Li$_{4}$Sr$_{3}$SnPbN$_{6}$ (Cm), cell parameters taken from Li$_{4}$Sr$_{3}$SnGeN$_{6}$; r2SCAN (remark: without LO-TO splitting); highest zone-center phonon: 778 cm⁻¹
InAl$_{3}$P$_{2}$Sb$_{2}$ (Cm); r2SCAN; formation energy: -0.37 eV per atom
Na$_{2}$PbS$_{2}$ (P$\bar{3}$m1); PBEsol (remark: without LO-TO splitting); highest zone-center phonon: 242 cm⁻¹
Y$_{2}$SiAlC (P4/mmm); TPSS; density of states within about 0.2 eV of the Fermi level: 0.474 states/eV per atom
MoWF$_{10}$ (P$\bar{1}$); HISS; calculated band gap: 0.66 eV
AlTe (Fm-3m); r²SCAN+D3(BJ); density: 5.267 g/cm³; mean distance to the nearest neighbour: 2.899 Å; lattice constant a: 5.798 Å; shortest distance from Al to another atom: 2.899 Å
LaYPd$_{2}$ (P4/mmm); HISS+SOC; density of states within about 0.2 eV of the Fermi level: 0.589 states/eV per atom; mean Fermi velocity: 6.347 10⁵ m/s
wurtzite GaSb (P6$_{3}$mc); PBEsol (remark: doubtful: the gap is so narrow that the bands may be crossed or inverted); calculated band gap: 0.02 eV; vs observed: GaSb (P63mc): band gap 0.84 eV (nanostructure, monochromated valence EELS onset)
Li$_{5}$PSe (P4/mmm), cell parameters taken from Li$_{5}$PS; PBEsol+D3(BJ); mean electronic relative permittivity: 6.084; long-wavelength refractive index (mean over directions): 2.467; birefringence (extraordinary less ordinary index): 0.010
FeNi$_{2}$HgN (P4/mmm); LDA; magnetic moment: 0.43 μB per atom
BaCa (Fd$\bar{3}$m), cell parameters taken from BaSr; HISS+SOC; density of states within about 0.2 eV of the Fermi level: 1.321 states/eV per atom
spinel MgV$_{2}$O$_{4}$ (Fd$\bar{3}$m), biaxially strained by +1% in the (001) plane; r2SCAN (remark: not the ground state; doubtful: the result may have an error that comes from the set-up or the analysis); lowest optical phonon at the zone centre (negative if imaginary): -1410 cm⁻¹
Mg$_{3}$CdO$_{4}$ (Pmmm), +0.75% [100] uniaxial strain; PET-MAD-S 1.6+D3(BJ) (machine-learned potential); energy relative to the unstrained cell: 0.450 meV/atom; uniaxial stress, positive in tension: 1.889 GPa
Sc$_{3}$InGaN$_{5}$ (Imm2); PBEsol (remark: without LO-TO splitting); highest zone-center phonon: 642 cm⁻¹
CsVN$_{2}$ (Fd$\bar{3}$m); PBEsol; formation energy: -0.86 eV per atom
Cu$_{2}$Ga$_{2}$Se$_{3}$S (C2), at p = 4 GPa; SevenNet-l3i5 (machine-learned potential); lowest optical phonon at the zone centre (negative if imaginary): 53.60 cm⁻¹
IrZnIn$_{2}$ (P6$_{3}$/mmc); r²SCAN+SOC; volume: 18.4 Å³ per atom
Mg3PCl3 (Pm); vdW-DF2; formation energy: -1.66 eV per atom
Ta$_{2}$Pd (Fmmm); PBEsol; lowest optical phonon at the zone centre (negative if imaginary): 86.42 cm⁻¹; electron-phonon coupling constant λ: 0.514; electrons' mean free path at 300 K: 5.592 nm
Ti$_{2}$PtPdGa$_{2}$ (P$\bar{6}$m2); PET-MAD-S 1.6 (machine-learned potential) (remark: without LO-TO splitting); highest zone-center phonon: 296 cm⁻¹
Sb$_{2}$SSe$_{2}$ (C2/m); LDA; formation energy: -0.26 eV per atom
Lu2Al2GaN5 (R-3m), -3.6% uniaxial strain along [1-100], other dimensions held; PBE0; calculated band gap: 2.63 eV
WRuIrRh (Pmmm); r2SCAN; density of states within about 0.2 eV of the Fermi level: 0.434 states/eV per atom; mean Fermi velocity: 5.920 10⁵ m/s; Drude plasma energy (mean over directions): 5.750 eV; resistivity times mean free path, ρλ (mean over directions): 10.81 10⁻¹⁶ Ω m²
CsKBr2 (Fm-3m), on the lattice of RbKBr2; r2SCAN; lowest optical phonon at the zone centre (negative if imaginary): 85.40 cm⁻¹; mean electronic relative permittivity: 2.937; long-wavelength refractive index (mean over directions): 1.714; birefringence (extraordinary less ordinary index): 0.000